## monoclinic SiSI2 (space group C2/m), -3% uniaxial strain parallel to [010]
rVV10 results
lattice constant a: 15.09 Å
lattice constant b: 3.533 Å
lattice constant c: 11.23 Å
density: 4.010 g/cm³
mean distance to the nearest neighbour: 2.432 Å
shortest distance from S to its first shell of neighbours: 2.070 Å

## tetragonal Ruddlesden-Popper Sr3Hf2O7, under an applied pressure of 10 GPa
PBE results
lattice constant a: 4.046 Å
lattice constant c: 20.55 Å
density: 7.222 g/cm³
mean distance to the nearest neighbour: 2.153 Å
shortest distance from Hf to its first shell of neighbours: 2.024 Å
longest distance from Hf to its first shell of neighbours: 2.055 Å

## trigonal Be2TaScGe2 (space group P-3m1), under an applied pressure of 4 GPa
PBEsol results
lattice constant a: 3.697 Å
lattice constant c: 6.947 Å
density: 7.859 g/cm³
mean distance to the nearest neighbour: 2.325 Å
mean distance from the Ge site to its 3 nearest neighbours: 2.146 Å

## orthorhombic MnCoNi2 (space group Pmmm)
PBEsol results
remark: not the ground state
lattice constant a: 2.470 Å
lattice constant b: 3.538 Å
lattice constant c: 4.941 Å
density: 8.893 g/cm³
mean distance to the nearest neighbour: 2.443 Å
shortest distance from Ni to its first shell of neighbours: 2.416 Å

## MnSe (space group P63/mmc)
PBEsol results
remark: not the ground state
lattice constant a: 3.762 Å
lattice constant c: 5.669 Å
density: 6.400 g/cm³
mean distance to the nearest neighbour: 2.594 Å
shortest distance from Se to its first shell of neighbours: 2.594 Å
longest distance from Se to its first shell of neighbours: 2.594 Å
experiment: a = 3.87, c = 6.3 Å (NiAs type, powder, 4.2 K, neutron diffraction); MnSe (Fm-3m): density = 5.59 g/cm³

## tetragonal Cu4TiS4 (space group I-42m), under an applied pressure of 20 GPa
PBEsol results
lattice constant a: 5.109 Å
lattice constant c: 9.928 Å
density: 5.514 g/cm³
mean distance to the nearest neighbour: 2.154 Å
shortest distance from S to its first shell of neighbours: 2.124 Å
longest distance from S to its first shell of neighbours: 2.221 Å

## orthorhombic NbMnP (space group Pnma), -2% uniaxial strain parallel to [010]
PBE results
lattice constant a: 6.233 Å
lattice constant b: 3.504 Å
lattice constant c: 7.214 Å
density: 7.539 g/cm³
mean distance to the nearest neighbour: 2.386 Å
shortest distance from Mn to its first shell of neighbours: 2.287 Å
experiment: NbMnP (Pnma): a = 6.182, b = 3.557, c = 7.219 Å (single crystal, 293 K, single-crystal X-ray diffraction, on the paper's own axes)

## orthorhombic Ag6GaBi (space group Pmm2)
PBE results
lattice constant a: 3.164 Å
lattice constant b: 9.642 Å
lattice constant c: 5.199 Å
density: 9.694 g/cm³
mean distance to the nearest neighbour: 2.925 Å
shortest distance from Ga to its first shell of neighbours: 3.029 Å